[PBEsol] wurtzite SiGe (P63mc), +2.4% biaxial strain in the (10-10) plane (remark: without LO-TO splitting): highest optical phonon frequency at Γ = 395 cm-1; vs measured: Si0.5Ge0.5 (diamond-type random alloy, Fd-3m): highest zone-centre phonon 490 cm⁻¹ (film, 300 K, Raman scattering)
[PET-OMAD-S+D3(BJ) (machine-learned potential)] Ga2TeSe (R3m), -1.2% biaxial strain in the (0001) plane (remark: without LO-TO splitting): highest optical phonon frequency at Γ = 298 cm-1
[r2SCAN] Na3BiSe4 (I-43m) (remark: without LO-TO splitting): highest optical phonon frequency at Γ = 214 cm-1
[EAM (force field)] rhombohedral AuPd (R3̄m, rhombohedral), +1.6% biaxial strain parallel to (0001) (remark: without LO-TO splitting): highest optical phonon frequency at Γ = 171 cm-1
[PBEsol] rhombohedral ordered CoSi₀.₂₅Ge₀.₇₅ (R3, rhombohedral) (remark: without LO-TO splitting): highest optical phonon frequency at Γ = 397 cm-1
[MACE-MPA-0 (machine-learned potential)] tetragonal CaBeO₂ (I4̄2d, tetragonal) (remark: without LO-TO splitting): highest optical phonon frequency at Γ = 680 cm-1
[PBEsol] monoclinic Hf₂In₂O₇ (C2/m, monoclinic) (remark: without LO-TO splitting): highest optical phonon frequency at Γ = 910 cm-1
[PET-OMat-S (machine-learned potential)] monoclinic PtGe₃SeSTe₂ (Pm, monoclinic) (remark: without LO-TO splitting): highest optical phonon frequency at Γ = 234 cm-1
[PET-OMat-S+D3(BJ) (machine-learned potential)] wurtzite ZnTe (P6₃mc, hexagonal), ε_[0001] = -2%, uniaxial (remark: without LO-TO splitting): highest optical phonon frequency at Γ = 192 cm-1; vs measured: unstrained ZnTe (F-43m): highest zone-centre phonon 176.8 cm⁻¹ (inelastic neutron scattering at room temperature)
[MACE-MPA-0 (machine-learned potential)] CuAlI4, sheet (remark: without LO-TO splitting): highest optical phonon frequency at Γ = 283 cm-1
[PET-OMat-S (machine-learned potential)] rhombohedral VInCGe (R3m, rhombohedral) (remark: without LO-TO splitting): highest optical phonon frequency at Γ = 777 cm-1
[GFN1-xTB (tight binding)] trigonal ordered GaP₀.₅As₀.₅ (P3m1, trigonal), under 4.5 GPa pressure (remark: without LO-TO splitting): highest optical phonon frequency at Γ = 337 cm-1
[PET-MAD-S 1.6 (machine-learned potential)] ScTaH2 (Pmmm) (remark: without LO-TO splitting): highest optical phonon frequency at Γ = 1564 cm-1
[SevenNet-0 (machine-learned potential)] CuGaSn2O6 (R3) (remark: without LO-TO splitting): highest optical phonon frequency at Γ = 604 cm-1
[MACE-MPA-0 (machine-learned potential)] full-Heusler AlRu₂Ti (remark: without LO-TO splitting): highest optical phonon frequency at Γ = 318 cm-1
[PBEsol] rock-salt VH (Fm3̄m, cubic) (remark: without LO-TO splitting): highest optical phonon frequency at Γ = 1044 cm-1
[PET-MAD-S 1.6 (machine-learned potential)] ZrTa2Nb3N6 (Cm) (remark: without LO-TO splitting): highest optical phonon frequency at Γ = 680 cm-1
[PET-OMat-S+D3(BJ) (machine-learned potential)] wurtzite InN (P6₃mc, hexagonal), +1.2% [0001]/[11̄00] shear strain (remark: without LO-TO splitting): highest optical phonon frequency at Γ = 555 cm-1; vs measured: InN (F-43m): highest zone-centre phonon 457 cm⁻¹ (film, Raman scattering)
[PBE] BN, sheet (remark: without LO-TO splitting): highest optical phonon frequency at Γ = 1346 cm-1
[MACE-MPA-0+D3(BJ) (machine-learned potential)] cubic ordered Mg₂Ge₀.₅Si₀.₅O₄ (F4̄3m, cubic) (remark: without LO-TO splitting): highest optical phonon frequency at Γ = 764 cm-1
[LDA] MoS2, sheet (remark: without LO-TO splitting): highest optical phonon frequency at Γ = 479 cm-1
[vdW-DF2] rhombohedral ordered KCl₀.₅Br₀.₅ (R3̄m, rhombohedral), -2% biaxial strain parallel to (0001) (remark: without LO-TO splitting): highest optical phonon frequency at Γ = 158 cm-1
[PET-MAD-S 1.6 (machine-learned potential)] tetragonal Al₄Sr (I4/mmm, tetragonal), +3% [001] uniaxial strain, lateral dimensions fixed (remark: without LO-TO splitting): highest optical phonon frequency at Γ = 326 cm-1
[WC] B1 AlN (remark: without LO-TO splitting): highest optical phonon frequency at Γ = 470 cm-1; vs measured: AlN (F-43m): highest zone-centre phonon 646 cm⁻¹ (film, infrared spectroscopic ellipsometry)